Relaxed structures from a DFT study of interstitial K in InN (P63mc)

They can include metastable forms and reference structures, such as a clean host or a free molecule. Learned potentials proposed many of the starting structures, and made any amorphous part.

A periodic cell (In36KN36, charge +1), relaxed in r2SCAN with forces of up to 0.20 eV/Å left:
73
Lattice="10.6423 0 0 5.3212 9.2165 0 0 0 11.4437" pbc="T T T"
In 8.88 5.125 0.005
In 12.446 5.124 0.002
In 10.662 8.213 0.002
K 0.019 0.011 1.034
N 3.584 2.066 2.155
N 7.092 2.067 2.153
N 10.659 2.119 2.158
N 5.339 5.103 2.151
N 8.888 5.129 2.164
N 12.434 5.128 2.162
N 7.165 8.168 2.158
N 10.66 8.199 2.162
N 14.156 8.169 2.155
In 5.339 1.033 2.852
In 1.866 1.075 2.931
In 8.808 1.076 2.931
In 3.567 4.103 2.852
In 7.112 4.104 2.851
In 10.661 4.127 2.882
In 5.338 7.085 2.932
In 8.905 7.167 2.881
In 12.415 7.165 2.88
N 5.343 1.046 5.014
N 3.578 4.102 5.015
N 7.109 4.103 5.014
N 10.665 4.107 5.043
N 8.891 7.18 5.042
N 12.437 7.179 5.041
N 1.801 1.038 5.068
N 8.885 1.039 5.067
N 5.343 7.171 5.068
In 3.584 2.068 5.736
In 7.102 2.07 5.737
In 10.665 2.064 5.736
In 5.344 5.113 5.737
In 8.879 5.125 5.691
In 12.452 5.124 5.692
In 7.121 8.202 5.734
In 10.664 8.22 5.691
In 14.208 8.201 5.734
N 8.864 5.114 7.847
N 12.448 5.113 7.848
N 10.655 8.218 7.847
N 3.566 2.054 7.897
N 7.104 2.056 7.898
N 10.656 2.056 7.906
N 5.335 5.119 7.898
N 7.112 8.195 7.905
N 14.198 8.194 7.904
In 10.656 4.134 8.489
In 8.91 7.156 8.489
In 12.399 7.155 8.49
In 1.793 1.032 8.575
In 5.334 1.028 8.578
In 8.877 1.032 8.573
In 3.56 4.101 8.578
In 7.111 4.102 8.58
In 5.334 7.167 8.573
N 5.342 1.03 10.747
N 3.565 4.106 10.747
N 10.661 4.243 10.65
N 9.004 7.108 10.651
N 12.321 7.111 10.652
N 1.78 1.026 10.758
N 8.904 1.024 10.754
N 7.119 4.107 10.75
N 5.34 7.197 10.755
In 10.662 2.289 11.294
In 7.312 8.088 11.293
In 14.012 8.089 11.29
In 3.568 2.057 11.432
In 7.118 2.056 11.431
In 5.342 5.133 11.43

A periodic cell (In36KN36, charge +1), relaxed in r2SCAN:
73
Lattice="10.6423 0 0 5.3212 9.2165 0 0 0 11.4437" pbc="T T T"
In 10.611 8.198 0.109
In 12.337 4.969 0.313
N 12.438 7.146 0.31
In 14.268 8.326 0.311
N 10.617 2.048 2.101
N 3.502 2.054 2.104
N 7.073 2.068 2.124
N 5.299 5.118 2.124
N 8.827 5.107 2.121
N 7.052 8.204 2.103
N 10.519 8.245 2.326
N 12.378 5.012 2.474
N 14.247 8.257 2.467
In 12.37 7.179 2.668
In 1.737 1.028 2.806
In 5.285 1.095 2.804
In 7.062 4.1 2.844
In 8.773 7.139 2.81
In 8.845 1.133 2.893
In 3.598 4.044 2.878
In 10.522 4.039 2.892
In 5.373 7.127 2.878
N 1.741 1.033 4.989
N 5.308 1.117 4.96
N 8.851 1.118 5.035
N 3.604 4.057 5.029
N 7.074 4.101 5.016
N 10.549 4.055 5.035
N 5.374 7.125 5.029
N 8.779 7.12 4.966
N 12.381 7.185 5.11
In 12.398 4.998 5.448
In 10.484 8.28 5.403
In 14.281 8.262 5.458
In 3.522 2.024 5.701
In 7.067 2.072 5.735
In 8.829 5.119 5.738
In 7.095 8.213 5.702
In 10.633 2.047 5.771
In 5.324 5.111 5.752
In 12.296 7.214 7.415
N 12.41 5.071 7.699
N 14.208 8.194 7.703
N 10.511 8.255 7.664
N 3.538 1.976 7.86
N 7.076 2.037 7.901
N 10.619 2.045 7.933
N 5.286 5.122 7.928
N 8.857 5.118 7.904
N 7.133 8.21 7.863
In 3.518 3.989 8.476
In 5.383 7.219 8.471
In 1.752 1.019 8.582
In 5.32 0.979 8.566
In 8.84 0.97 8.555
In 7.082 4.088 8.579
In 10.662 4.122 8.558
In 8.892 7.169 8.562
K 13.549 6.499 9.686
N 1.757 1.023 10.733
N 5.309 0.992 10.734
N 8.841 0.999 10.738
N 3.469 4.12 10.714
N 7.071 4.101 10.735
N 10.642 4.115 10.741
N 5.247 7.208 10.706
N 8.879 7.181 10.729
In 3.535 2.049 11.388
In 7.075 2.051 11.406
In 10.618 2.05 11.38
In 5.3 5.122 11.406
In 8.849 5.124 11.404
In 7.074 8.186 11.387

A periodic cell (In70KN70, charge +1), relaxed in r2SCAN:
141
Lattice="10.6423 6.1444 -5.7219 3.5474 12.2887 5.7219 12.4161 -3.0722 5.7219" pbc="T T T"
K 10.641 6.145 -4.714
N 8.806 5.085 -3.585
N 12.476 5.088 -3.582
N 10.643 8.262 -3.582
In 7.058 4.076 -2.87
In 10.641 4.002 -2.822
In 8.785 7.216 -2.822
In 12.499 7.217 -2.816
N 1.754 1.012 -0.702
N 7.082 4.088 -0.705
N 10.643 4.096 -0.687
N 14.202 4.1 -0.707
N 17.742 4.089 -0.714
N 8.869 7.169 -0.687
N 12.428 7.175 -0.68
N 15.964 7.169 -0.715
N 10.652 10.249 -0.706
N 14.191 10.24 -0.715
N 12.412 13.32 -0.714
In 3.54 2.044 -0.024
In 7.086 2.045 -0.018
In 10.623 2.036 -0.023
In 14.177 2.053 -0.035
In 5.314 5.115 -0.017
In 8.853 5.112 -0.02
In 12.428 5.118 -0.016
In 15.971 5.128 -0.02
In 19.515 5.115 -0.024
In 7.074 8.182 -0.023
In 10.647 8.205 -0.016
In 14.21 8.204 0.002
In 17.734 8.192 -0.021
In 8.866 11.252 -0.035
In 12.427 11.268 -0.02
In 15.961 11.263 -0.021
In 14.187 14.343 -0.025
N 5.341 -1.026 2.144
N 7.101 2.047 2.148
N 17.716 2.043 2.143
N 3.582 2.068 2.145
N 10.619 2.061 2.135
N 14.202 2.068 2.128
N 1.782 5.139 2.144
N 5.323 5.127 2.149
N 8.859 5.116 2.14
N 12.413 5.124 2.147
N 15.961 5.134 2.145
N 19.473 5.137 2.147
N 7.094 8.167 2.135
N 10.644 8.19 2.148
N 17.732 8.199 2.147
N 21.275 8.198 2.143
N 8.892 11.267 2.128
N 12.426 11.257 2.145
N 15.966 11.259 2.147
N 19.504 11.262 2.139
N 10.627 14.323 2.142
N 14.184 14.297 2.146
N 17.736 14.327 2.142
N 14.195 8.196 2.163
In 5.339 1.021 2.84
In 8.866 1.022 2.841
In 15.948 1.02 2.839
In 12.414 1.075 2.766
In 3.553 4.114 2.84
In 7.09 4.094 2.837
In 10.635 4.106 2.824
In 14.193 4.11 2.829
In 17.712 4.089 2.836
In 5.317 7.168 2.841
In 8.873 7.158 2.824
In 12.42 7.171 2.839
In 15.967 7.175 2.849
In 19.499 7.183 2.841
In 7.138 10.214 2.766
In 10.656 10.237 2.829
In 14.196 10.242 2.849
In 17.735 10.241 2.842
In 21.274 10.243 2.829
In 8.857 13.303 2.839
In 12.397 13.296 2.836
In 15.97 13.297 2.84
In 19.507 13.304 2.829
In 23.061 7.208 2.851
In 17.772 16.369 2.851
N 12.419 1.214 4.934
N 7.26 10.147 4.933
N 22.893 13.217 4.925
N 10.662 -2.059 5.02
N 8.871 1.02 5.011
N 15.953 1.02 5.009
N 7.09 4.093 5.006
N 10.634 4.122 4.989
N 14.208 4.135 4.994
N 17.728 4.085 5.003
N 8.887 7.147 4.989
N 5.319 7.171 5.011
N 12.425 7.173 5.01
N 15.972 7.182 5.019
N 19.505 7.156 5.013
N 10.685 10.237 4.994
N 14.206 10.24 5.019
N 17.734 10.238 5.014
N 21.255 10.215 4.993
N 3.549 10.263 5.02
N 8.861 13.305 5.009
N 12.402 13.31 5.003
N 15.95 13.314 5.013
N 19.474 13.299 4.994
In 12.418 -0.762 5.557
In 5.548 11.136 5.558
In 24.604 14.206 5.552
In 10.602 2.103 5.701
In 14.23 2.114 5.703
In 8.862 5.116 5.693
In 12.416 5.12 5.674
In 15.975 5.14 5.701
In 7.122 8.13 5.701
In 10.642 8.193 5.674
In 14.194 8.195 5.706
In 17.741 8.198 5.708
In 23.021 11.2 5.701
In 8.945 11.266 5.703
In 12.438 11.266 5.701
In 15.97 11.266 5.708
In 19.503 11.26 5.697
In 21.21 14.337 5.701
N 12.41 5.096 7.841
N 10.617 8.2 7.841
N 15.967 5.126 7.869
N 14.178 8.186 7.89
N 17.753 8.186 7.891
N 12.421 11.266 7.87
N 15.965 11.282 7.891
N 19.508 11.264 7.867
In 12.372 7.144 8.477
In 14.191 4.111 8.559
In 15.965 7.167 8.561
In 10.655 10.235 8.559
In 14.189 10.244 8.561
In 17.74 10.243 8.561

A periodic cell (In70KN70, charge +1), relaxed in r2SCAN:
141
Lattice="10.6423 6.1444 -5.7219 3.5474 12.2887 5.7219 12.4161 -3.0722 5.7219" pbc="T T T"
N 12.434 5.118 -3.579
N 10.647 8.195 -3.576
N 8.971 5.189 -3.33
In 7.076 4.099 -3.065
In 12.402 7.155 -2.862
In 10.708 4.08 -2.802
In 8.879 7.243 -2.784
N 7.087 4.091 -0.809
N 12.361 13.34 -0.759
N 1.763 1.019 -0.722
N 14.195 4.097 -0.705
N 17.753 4.064 -0.727
N 12.414 7.166 -0.69
N 15.964 7.168 -0.718
N 10.653 10.24 -0.71
N 14.196 10.234 -0.722
N 10.68 4.085 -0.645
N 8.875 7.204 -0.628
In 7.092 2.068 -0.076
In 5.339 5.104 -0.071
In 8.845 5.102 -0.106
In 15.985 5.112 -0.052
In 17.741 8.198 -0.057
In 8.863 11.26 -0.056
In 12.431 11.286 -0.064
In 15.97 11.268 -0.057
In 3.522 2.038 0.013
In 10.665 2.032 -0.004
In 14.209 2.043 -0.039
In 12.437 5.128 0.019
In 19.508 5.107 -0.023
In 7.076 8.213 -0.021
In 10.662 8.204 0.026
In 14.192 8.188 -0.024
In 14.175 14.345 -0.017
N 7.089 2.039 2.114
N 14.165 2.024 2.128
N 1.779 5.041 2.112
N 5.312 5.117 2.118
N 8.847 5.105 2.077
N 15.972 5.134 2.114
N 7.054 8.205 2.139
N 17.756 8.215 2.112
N 21.302 8.214 2.128
N 8.852 11.267 2.11
N 12.44 11.279 2.101
N 15.988 11.278 2.108
N 19.536 11.277 2.114
N 14.187 14.346 2.149
N 17.732 14.339 2.129
N 5.327 -1.033 2.168
N 3.534 2.022 2.173
N 10.633 2.022 2.152
N 17.638 2.108 2.24
N 12.422 5.126 2.205
N 19.518 5.124 2.15
N 10.639 8.203 2.213
N 14.188 8.193 2.17
N 10.626 14.207 2.369
In 8.82 7.141 2.745
In 5.326 1.021 2.829
In 8.852 1.006 2.813
In 12.4 1.007 2.828
In 3.571 4.064 2.829
In 7.088 4.087 2.801
In 10.606 4.08 2.764
In 14.227 4.071 2.782
In 5.295 7.159 2.813
In 15.997 7.169 2.775
In 19.522 7.184 2.798
In 23.046 7.153 2.839
In 7.121 10.233 2.839
In 10.651 10.303 2.771
In 14.209 10.269 2.771
In 17.757 10.258 2.804
In 21.313 10.27 2.81
In 15.967 13.313 2.824
In 19.504 13.315 2.817
In 17.742 16.381 2.843
In 15.937 1.019 2.864
In 17.732 4.126 2.867
In 12.417 7.178 2.864
In 8.802 13.271 2.923
In 12.46 13.285 2.907
K 24.279 12.622 3.933
N 10.586 4.056 4.932
N 8.773 7.136 4.917
N 16.036 7.154 4.948
N 10.628 10.338 4.936
N 14.204 10.311 4.937
N 10.647 -2.054 5.005
N 8.858 1 4.988
N 12.406 1.02 4.994
N 15.964 0.993 5.027
N 14.244 4.05 4.956
N 7.093 4.096 4.972
N 17.735 4.104 5.033
N 5.28 7.173 4.984
N 19.528 7.166 4.963
N 7.092 10.24 5.004
N 21.287 10.244 4.984
N 3.511 10.28 4.975
N 17.749 10.263 4.974
N 15.982 13.321 4.989
N 19.542 13.323 4.981
N 12.395 7.188 5.126
N 8.835 13.309 5.07
N 12.44 13.305 5.059
In 12.411 4.962 5.509
In 10.446 8.301 5.452
In 14.335 8.281 5.524
In 17.791 8.219 5.643
In 12.418 -1.016 5.698
In 10.623 2.025 5.676
In 14.197 2.004 5.666
In 8.859 5.116 5.667
In 15.965 5.125 5.69
In 7.045 8.192 5.683
In 5.314 11.261 5.696
In 8.846 11.279 5.732
In 12.422 11.26 5.705
In 15.984 11.289 5.684
In 19.52 11.281 5.687
In 21.286 14.336 5.783
In 22.981 11.116 5.975
N 23.11 13.286 5.96
In 24.929 14.476 5.994
In 12.301 7.239 7.443
N 12.435 5.091 7.71
N 14.232 8.194 7.718
N 10.508 8.267 7.678
N 17.814 8.239 7.814
N 15.928 5.145 7.872
N 12.423 11.232 7.867
N 15.95 11.246 7.854
N 19.515 11.272 7.856
In 14.198 3.975 8.459
In 16.09 7.228 8.467
In 10.647 10.232 8.559
In 14.188 10.201 8.554
In 17.741 10.271 8.553

A periodic cell (In36KN36, charge +1), relaxed in HSE06:
73
Lattice="10.6423 0 0 5.3212 9.2165 0 0 0 11.4437" pbc="T T T"
In 8.879 5.125 0.005
In 12.448 5.125 0.003
In 10.663 8.214 0.003
K 0.018 0.008 1.049
N 3.583 2.065 2.156
N 7.092 2.065 2.155
N 10.659 2.113 2.16
N 5.337 5.105 2.155
N 8.887 5.128 2.163
N 12.431 5.128 2.162
N 7.162 8.171 2.16
N 10.659 8.197 2.162
N 14.16 8.173 2.156
In 5.337 1.03 2.852
In 1.866 1.075 2.932
In 8.808 1.076 2.933
In 3.563 4.103 2.852
In 7.112 4.103 2.851
In 10.659 4.12 2.877
In 5.338 7.088 2.93
In 8.9 7.167 2.876
In 12.419 7.168 2.873
N 5.343 1.044 5.016
N 3.576 4.104 5.016
N 7.109 4.103 5.015
N 10.664 4.109 5.039
N 8.891 7.179 5.038
N 12.438 7.179 5.035
N 1.802 1.04 5.068
N 8.883 1.039 5.067
N 5.343 7.171 5.065
In 3.586 2.07 5.737
In 7.101 2.07 5.738
In 10.664 2.067 5.732
In 5.343 5.113 5.737
In 8.88 5.126 5.692
In 12.449 5.127 5.692
In 7.122 8.201 5.731
In 10.665 8.216 5.691
In 14.206 8.2 5.731
N 8.866 5.115 7.849
N 12.448 5.114 7.849
N 10.656 8.218 7.848
N 3.567 2.055 7.897
N 7.104 2.056 7.897
N 10.657 2.056 7.903
N 5.336 5.119 7.897
N 7.112 8.196 7.902
N 14.201 8.195 7.902
In 10.656 4.133 8.49
In 8.91 7.158 8.49
In 12.403 7.158 8.489
In 1.794 1.032 8.576
In 5.335 1.029 8.58
In 8.877 1.033 8.574
In 3.562 4.101 8.58
In 7.109 4.101 8.581
In 5.336 7.166 8.572
N 10.662 4.239 10.654
N 9.003 7.11 10.655
N 12.325 7.113 10.654
N 1.778 1.023 10.756
N 5.342 1.032 10.75
N 8.905 1.024 10.753
N 3.566 4.106 10.75
N 7.118 4.107 10.751
N 5.341 7.197 10.752
In 10.663 2.287 11.294
In 7.312 8.087 11.292
In 14.015 8.089 11.288
In 3.562 2.055 11.432
In 7.121 2.055 11.431
In 5.342 5.137 11.431

A periodic cell (In36KN36, net moment 1 μB), relaxed in HSE06 with forces of up to 0.22 eV/Å left:
73
Lattice="10.6423 0 0 5.3212 9.2165 0 0 0 11.4437" pbc="T T T"
In 8.881 5.125 0.005
In 12.442 5.125 0.002
In 10.661 8.21 0.002
K 0.018 0.009 1.037
N 3.588 2.069 2.155
N 7.092 2.068 2.154
N 10.662 2.117 2.157
N 5.34 5.104 2.154
N 8.888 5.129 2.165
N 12.434 5.129 2.163
N 7.165 8.171 2.157
N 10.661 8.199 2.163
N 14.158 8.17 2.155
In 5.339 1.033 2.853
In 1.871 1.077 2.928
In 8.808 1.077 2.928
In 3.567 4.103 2.854
In 7.111 4.103 2.853
In 10.661 4.124 2.879
In 5.339 7.085 2.93
In 8.903 7.167 2.88
In 12.416 7.166 2.878
N 5.342 1.044 5.016
N 3.577 4.101 5.017
N 7.107 4.101 5.017
N 10.663 4.106 5.039
N 8.889 7.179 5.04
N 12.437 7.179 5.039
N 1.801 1.038 5.064
N 8.883 1.038 5.063
N 5.342 7.17 5.065
In 3.583 2.067 5.737
In 7.102 2.067 5.737
In 10.665 2.062 5.733
In 5.343 5.113 5.738
In 8.878 5.124 5.689
In 12.45 5.124 5.69
In 7.119 8.202 5.733
In 10.664 8.218 5.69
In 14.208 8.201 5.733
N 8.867 5.116 7.846
N 12.447 5.117 7.846
N 10.657 8.217 7.846
N 3.568 2.056 7.898
N 7.106 2.057 7.899
N 10.658 2.059 7.904
N 5.336 5.121 7.9
N 7.115 8.196 7.904
N 14.2 8.195 7.904
In 10.657 4.135 8.494
In 8.912 7.156 8.494
In 12.401 7.157 8.496
In 1.794 1.033 8.574
In 5.336 1.027 8.578
In 8.879 1.032 8.573
In 3.559 4.103 8.578
In 7.112 4.103 8.58
In 5.336 7.169 8.573
N 5.34 1.027 10.747
N 3.562 4.108 10.747
N 10.659 4.233 10.656
N 8.996 7.112 10.656
N 12.327 7.115 10.658
N 1.783 1.027 10.755
N 8.898 1.025 10.752
N 7.119 4.108 10.75
N 5.339 7.192 10.753
In 10.661 2.282 11.293
In 7.309 8.09 11.293
In 14.016 8.092 11.292
In 3.569 2.058 11.432
In 7.115 2.057 11.432
In 5.34 5.131 11.431

A periodic cell (In36KN36, charge +1), relaxed in DD-RSH-CAM:
73
Lattice="10.6423 0 0 5.3212 9.2165 0 0 0 11.4437" pbc="T T T"
In 8.879 5.125 0.005
In 12.447 5.125 0.003
In 10.664 8.214 0.002
K 0.018 0.008 1.046
N 3.583 2.065 2.157
N 7.092 2.065 2.156
N 10.659 2.109 2.159
N 5.337 5.104 2.156
N 8.887 5.128 2.164
N 12.43 5.128 2.162
N 7.159 8.173 2.159
N 10.659 8.196 2.162
N 14.163 8.175 2.155
In 5.337 1.03 2.852
In 1.866 1.075 2.933
In 8.808 1.076 2.933
In 3.562 4.103 2.852
In 7.112 4.103 2.85
In 10.659 4.117 2.875
In 5.338 7.088 2.931
In 8.898 7.169 2.875
In 12.421 7.169 2.872
N 5.343 1.044 5.016
N 3.577 4.104 5.016
N 7.11 4.103 5.015
N 10.665 4.109 5.038
N 8.891 7.18 5.037
N 12.438 7.18 5.034
N 1.803 1.04 5.07
N 8.883 1.04 5.069
N 5.343 7.171 5.067
In 3.586 2.07 5.738
In 7.1 2.07 5.738
In 10.664 2.067 5.732
In 5.343 5.113 5.738
In 8.88 5.126 5.691
In 12.449 5.127 5.691
In 7.122 8.201 5.731
In 10.665 8.216 5.69
In 14.206 8.201 5.731
N 8.865 5.115 7.849
N 12.448 5.114 7.849
N 10.656 8.218 7.848
N 3.566 2.055 7.898
N 7.104 2.056 7.899
N 10.657 2.056 7.904
N 5.336 5.119 7.898
N 7.112 8.195 7.903
N 14.201 8.195 7.903
In 10.656 4.133 8.489
In 8.91 7.157 8.489
In 12.403 7.157 8.489
In 1.794 1.032 8.576
In 5.335 1.029 8.58
In 8.877 1.032 8.574
In 3.562 4.101 8.58
In 7.109 4.101 8.581
In 5.335 7.166 8.573
N 10.662 4.24 10.654
N 9.004 7.11 10.654
N 12.324 7.113 10.653
N 1.777 1.023 10.757
N 5.342 1.032 10.751
N 8.906 1.023 10.754
N 3.567 4.106 10.751
N 7.118 4.107 10.752
N 5.342 7.198 10.753
In 10.663 2.286 11.293
In 7.311 8.087 11.292
In 14.016 8.089 11.287
In 3.562 2.055 11.432
In 7.122 2.055 11.431
In 5.342 5.138 11.431

A periodic cell (In36KN36, net moment 1 μB), relaxed in DD-RSH-CAM with forces of up to 0.24 eV/Å left:
73
Lattice="10.6423 0 0 5.3212 9.2165 0 0 0 11.4437" pbc="T T T"
In 8.882 5.126 0.004
In 12.442 5.126 0.001
In 10.661 8.21 0.002
K 0.018 0.009 1.034
N 3.588 2.069 2.156
N 7.091 2.068 2.155
N 10.662 2.113 2.156
N 5.339 5.103 2.154
N 8.888 5.129 2.165
N 12.434 5.129 2.163
N 7.162 8.172 2.156
N 10.66 8.198 2.164
N 14.161 8.172 2.154
In 5.339 1.032 2.853
In 1.871 1.077 2.929
In 8.808 1.077 2.928
In 3.567 4.103 2.853
In 7.111 4.103 2.853
In 10.661 4.122 2.878
In 5.339 7.084 2.93
In 8.901 7.168 2.878
In 12.418 7.167 2.877
N 5.342 1.045 5.017
N 3.577 4.101 5.017
N 7.107 4.101 5.017
N 10.663 4.105 5.039
N 8.889 7.179 5.039
N 12.437 7.179 5.038
N 1.802 1.038 5.066
N 8.883 1.038 5.065
N 5.342 7.17 5.066
In 3.583 2.067 5.737
In 7.102 2.067 5.738
In 10.665 2.062 5.733
In 5.343 5.113 5.739
In 8.878 5.124 5.689
In 12.45 5.124 5.69
In 7.119 8.202 5.733
In 10.664 8.218 5.689
In 14.208 8.201 5.733
N 8.867 5.116 7.846
N 12.447 5.117 7.846
N 10.657 8.217 7.846
N 3.568 2.056 7.899
N 7.106 2.057 7.9
N 10.658 2.059 7.904
N 5.336 5.121 7.901
N 7.115 8.195 7.904
N 14.199 8.195 7.904
In 10.657 4.135 8.493
In 8.912 7.156 8.493
In 12.401 7.156 8.495
In 1.793 1.032 8.574
In 5.336 1.026 8.578
In 8.879 1.032 8.573
In 3.559 4.103 8.578
In 7.112 4.103 8.58
In 5.336 7.169 8.573
N 5.341 1.028 10.748
N 3.562 4.108 10.748
N 10.66 4.233 10.656
N 8.996 7.112 10.656
N 12.327 7.115 10.658
N 1.783 1.027 10.756
N 8.899 1.025 10.753
N 7.119 4.108 10.751
N 5.34 7.193 10.753
In 10.661 2.28 11.293
In 7.307 8.091 11.293
In 14.018 8.093 11.291
In 3.569 2.058 11.432
In 7.115 2.057 11.432
In 5.34 5.131 11.431
